r²SCAN+D3(BJ) predicts that HgGaCl4 [P-1, no. 2] (remark: doubtful: it includes the strain energy of another functional's geometry) has a formation enthalpy of -1.18 eV/atom. r2SCAN predicts that Zr4InBi [Cmmm, no. 65] has a near-Fermi-level density of states (DOS, window half-width ≈ 0.2 eV) of 0.620 states/eV per atom. LDA predicts that Ni8B3C [P422, no. 89] (+2.4% biaxial strain parallel to (110)) has a near-Fermi-level density of states (DOS, window half-width ≈ 0.4 eV) of 0.629 states/eV per atom. PBEsol gives SrLi2Cu [Cmcm, no. 63] a formation enthalpy of 0.02 eV/atom. PBEsol predicts that Cu2MoO4 [Fd-3m] has a hole effective mass mh* harmonically averaged over directions of 1.813 m_e. r2SCAN gives La2Pt8P [Amm2, no. 38] (uniaxial strain ε = +0.8% along [100]) a near-Fermi-level density of states (DOS, window half-width ≈ 0.4 eV) of 0.434 states/eV per atom, a strain-induced change in total energy of 0.728 meV atom⁻¹ and a σ_uniaxial (tensile > 0) of 1.577 GPa. PBEsol gives Lu2Pb2O7 [Fd-3m, no. 227] (in the Lu2Ru2O7 lattice) a calculated bandgap energy of 1.59 eV. PBEsol gives BaSrZr2O6 [Imm2, no. 44] (uniaxial strain ε = -2% along [100]) a strain-induced change in total energy of 4.225 meV atom⁻¹ and a σ_uniaxial (tensile > 0) of -4.580 GPa. r²SCAN+rVV10 predicts that NbCrN [P4/nmm] has a near-Fermi-level density of states (DOS, window half-width ≈ 0.2 eV) of 0.365 states/eV per atom. TM predicts that CrGa [P21] (remark: doubtful: it includes the strain energy of another functional's geometry) has a formation enthalpy of -0.01 eV/atom. r²SCAN+rVV10 gives Ni5GaSe2 [I4/mmm, no. 139] (-1% biaxial strain parallel to (001)) a unit-cell parameter a of 3.513 angstrom, a cell length c of 18.49 angstrom, a volumetric mass density of 7.583 g/cc, an average nearest-neighbor distance of 2.347 angstrom, a shortest Ga nearest-neighbour distance of 2.484 angstrom and a longest Ga–neighbour distance in the first coordination sphere of 2.503 angstrom. r2SCAN gives TaMnPd6 [P4/mmm, no. 123] (at a pressure of 15 GPa) an atomic volume of 14.1 Å³/atom. PBEsol gives Ir2CdGa [Fm-3m, no. 225] an atomic volume of 14.9 Å³/atom. r2SCAN gives InAl5As4P2 [P3m1, no. 156] (at a pressure of 4 GPa) an atomic volume of 21.9 Å³/atom. AM05 predicts that Ca2Ag2PbSn3 [Cm, no. 8] (at a pressure of 0.5 GPa) has an atomic volume of 24.9 Å³/atom. EAM (force field) predicts that Co2Ni3Pd3 [P2/m, no. 10] (uniaxial strain ε = +2% along [010]) has an atomic volume of 12.7 Å³/atom. PBEsol+DMFT predicts that Nb3TeS5 [P31m, no. 157] (in the Zr3TeS5 lattice) has a largest screened d-shell local moment in the paramagnetic phase of 0.300 μB, a largest instantaneous d-shell magnetic moment of 1.702 μB and a quasiparticle mass renormalization of 1.222. SevenNet-0 (machine-learned potential) gives MgTlO6I [P312, no. 149] a lowest optical-branch frequency at the BZ center (negative for an imaginary mode) of 97.80 cm^-1. LDA gives L12 PtNi3 (+1% biaxial strain parallel to (111)) an atomic volume of 11.5 Å³/atom. MACE-MPA-0 (machine-learned potential) predicts that Rb2NaTa3O9 [P-3m1, no. 164] has a B0 of 179 GPa. HSE06 predicts that BeHg3Se2Te2 [Pmm2, no. 25] has a calculated bandgap energy of 0.26 eV. BEEF-vdW gives SrMn2Al9 [P6/mmm, no. 191] an atomic volume of 18.3 Å³/atom. HSE06 gives Zn3N2 [R-3c, no. 167] a calculated bandgap energy of 0.98 eV. When Zn3N2 (Ia-3) is measured, the band gap is 0.99 eV (film, optical gaps extrapolated to remove the Moss-Burstein shift). r2SCAN predicts that Cu2I4BrCl [Pm, no. 6] has a formation enthalpy of -0.38 eV/atom. r²SCAN+rVV10 predicts that Pd4In [Imma, no. 74] (in the Au4In lattice) has a near-Fermi-level density of states (DOS, window half-width ≈ 0.2 eV) of 0.844 states/eV per atom. r2SCAN gives Pb8Te3SeH8 [C2/m] a near-Fermi-level density of states (DOS, window half-width ≈ 0.4 eV) of 0.139 states/eV per atom. r2SCAN gives ZrTaAu8 [P4/m, no. 83] a near-Fermi-level density of states (DOS, window half-width ≈ 0.2 eV) of 0.543 states/eV per atom. r2SCAN gives Be3PbS4 [P-43m, no. 215] (remark: without LO-TO splitting) a highest Γ-point phonon frequency of 488 cm^-1. r2SCAN gives HfWSi [P-62m, no. 189] a near-Fermi-level density of states (DOS, window half-width ≈ 0.2 eV) of 0.910 states/eV per atom. HSE06 gives Ti5WMn4 [P4/mmm, no. 123] (at a pressure of 12 GPa) a near-Fermi-level density of states (DOS, window half-width ≈ 0.2 eV) of 0.627 states/eV per atom. MACE-MPA-0 (machine-learned potential) gives SnSi5 [Fmm2, no. 42] a formation enthalpy of 0.17 eV/atom. HSE06 predicts that ZrNb2AlC2 [P63/mmc, no. 194] has a calculated bandgap energy of 0.00 eV.